{"compound": "α-cristobalite silicon(IV) oxide", "system": "pressurized to 12 GPa", "method": "HSE06@PBE", "calculated minimum direct energy gap [eV]": 7.907, "measured": "SiO2 (P42/mnm) at ambient pressure: optical gap 8.75 eV (single crystal, 290 K, optical absorption threshold)"}
{"compound": "tetragonal TiAl2SrO6", "space_group": "P4/mmm, tetragonal", "method": "HSE06+D3(BJ)-ATM", "calculated minimum direct energy gap [eV]": 1.741}
{"compound": "beta-NaS", "space_group": "P63/mmc", "method": "r²SCAN", "calculated minimum direct energy gap [eV]": 1.668}
{"compound": "cubic sodium tetrathioantimonate", "space_group": "I-43m, cubic", "system": "pressurized to 2 GPa", "method": "r²SCAN", "calculated minimum direct energy gap [eV]": 2.372}
{"compound": "In3Al5N8", "space_group": "P3m1", "system": "+4.5% uniaxial strain along [0001]", "method": "PBE+D3", "calculated minimum direct energy gap [eV]": 0.211}
{"compound": "Ag4Bi4Se7S", "space_group": "R3m", "method": "GGA-PBE", "calculated minimum direct energy gap [eV]": 0.801}
{"compound": "ZrSiO4", "space_group": "F-43m", "system": "-1.5% biaxial strain in the (110) plane, other dimensions held", "method": "GW (G₀W₀@PBEsol)", "calculated minimum direct energy gap [eV]": 7.218}
{"compound": "trigonal ZnMg2O3", "space_group": "P-3m1, trigonal", "method": "B3LYP", "calculated minimum direct energy gap [eV]": 5.485}